Calculated properties

Formula & Space group & System & Theory & Remark & Result & lab value \\
\hline
hafnium tungsten palladium silicide (HfWPd2Si2) & Pmn21, No. 31 & - & HSE06 hybrid DFT & - & density of states N(E) averaged over approximately EF ± 0.4 eV 0.343 states/eV per atom & - \\
W-Pt-Cu compound WPt6Cu5 & Cmmm, No. 65 & - & DFT (PBEsol) & - & density of states N(E) averaged over approximately EF ± 0.4 eV 0.511 states/eV per atom & - \\
Ni-Au-In compound Ni2AuIn2 & P4/mbm, No. 127 & (100)-oriented surface, 6.9 Å film & HSE06 hybrid DFT & doubtful: the k-mesh, or the interpolation on it, may be too coarse & workfunction 4.1 eV & - \\
PdRb2SSe & Cm, No. 8 & - & DFT-LDA & doubtful: it includes the strain energy of another functional's geometry & E_form -1.0 eV/atom & - \\
In2GaTe3 & C2/m & (100) surface, 12.8 Å film & MACE-MPA-0 (machine-learned potential) & - & E_surf 0.1 J m⁻² & - \\
La-Y-Pd-Cu compound LaYPdCu & F-43m, No. 216 & (110)-oriented surface, 5.0 Å film & HSEsol+SOC & - & workfunction 2.7 eV & - \\
yttrium scandium selenide (YScSe2) & R-3m, No. 166 & sulfur on the selenium site, 1 in 14 & r2SCAN meta-GGA & - & density of states N(E) averaged over approximately EF ± 0.4 eV 0.503 states/eV per atom & - \\
wolframite-type MgMoO4 & P2/c & Re substituting for Mg, 1 in 4 & M05 & doubtful & calculated largest gap near EF 1.538 eV; calculated electronic gap between occupied and empty levels 1.538 eV & MgMoO4 (C2/m): optical gap 4.97 eV (the energy at which the edge's Urbach tails converge, from 100 to 500 K, by optical absorption, on a single crystal) \\
NiPo (nickel polonide) & P63/mmc, No. 194 & (10-10)-oriented surface, 10.8 Å film & DFT-LDA & - & E_surf 0.9 J m⁻² & - \\
titanium niobium nitride (Ti4Nb3N7) & C2/m, No. 12 & neutral vacant niobium site (site 2 of 2), 42-atom cell & HSE12s & - & density of states N(E) averaged over approximately EF ± 0.4 eV 0.276 states/eV per atom & - \\
Pd-In compound Pd3In & Pm-3m, No. 221 & beryllium on the indium site, 1 in 8 & optPBE-vdW & - & density of states N(E) averaged over approximately EF ± 0.4 eV 0.805 states/eV per atom & - \\
GeSi6Sn5 & Cm, No. 8 & bismuth on the tin site (site 3 of 5), 1 in 15 & DFT (PBEsol) & - & density of states N(E) averaged over approximately EF ± 0.4 eV 0.173 states/eV per atom & - \\
ordered GaP0.75Sb0.25 & I-42m, No. 121 & - & HSE06 hybrid DFT & - & calculated largest gap near EF 1.634 eV; calculated electronic gap between occupied and empty levels 1.634 eV & - \\
C15 Co2Ti & Fd-3m, No. 227 & - & DFT-LDA & - & net magnetization 0.0 μ_B/atom & - \\
CrB4 & Immm & O substituting for B, 1 in 24 & DFT (PBEsol) & - & density of states N(E) averaged over approximately EF ± 0.4 eV 0.229 states/eV per atom & - \\
NiWO4 & P21/c & (001) surface, 5.0 Å film & r2SCAN meta-GGA & - & VBM depth below vacuum 7.0 eV & - \\
CN4Nb3Ta2 & P-6m2, No. 187 & vanadium on the niobium site (site 2 of 2), 1 in 12 & r2SCAN meta-GGA & - & lattice constant a 2.959 Å; c-axis length 14.30 Å; average distance from the dopant site to its 6 nearest neighbors 2.191 Å; per-atom volume change ΔV/V0 -0.934 % & - \\
Ti-Rh-Pt compound Ti5Rh4Pt & P4/mmm, No. 123 & (110)-oriented surface, 4.1 Å film & DFT (PBEsol) & - & E_surf 2.2 J m⁻² & - \\
Zr-Rh-Ni compound Zr2RhNi6 & C2/m, No. 12 & - & SevenNet-l3i5 (machine-learned potential) & - & lowest zone-center optical phonon frequency (negative if imaginary) 55.09 1/cm & - \\
Ba2GePbS8Sr2 & Pm, No. 6 & - & SCAN+rVV10 & - & hole conductivity effective mass (directional harmonic mean) 0.541 m_e & - \\
Ag-Cu-Al-In compound Ag6Cu3AlIn2 & C2/m, No. 12 & - & r2SCAN meta-GGA & - & calculated density 9.276 g cm⁻³; ⟨dNN⟩ 2.762 Å; lattice constant a 9.962 Å; lattice constant b 5.676 Å; c-axis length 6.932 Å; conventional unit-cell parameter β 91.04 ° & - \\
zirconium titanium arsenide (Zr3Ti4As4) & Immm, No. 71 & germanium on the arsenic site (8-fold site), 12.5% Ge & r2SCAN+D3(BJ)-ATM+SOC & - & density of states N(E) averaged over approximately EF ± 0.4 eV 0.637 states/eV per atom & - \\
barium platinum arsenide (Ba2Pt8As) & Cm, No. 8 & neutral vacant platinum site (next to 1 As and 7 Pt), 33-atom cell, from the pure elements & DFT (PBEsol) & - & formation enthalpy 1.8 eV & - \\
RbIrTe2 & R-3m & Ru substituting for Ir, 1 in 7 & HSE06 hybrid DFT & doubtful & calculated largest gap near EF 0.851 eV & - \\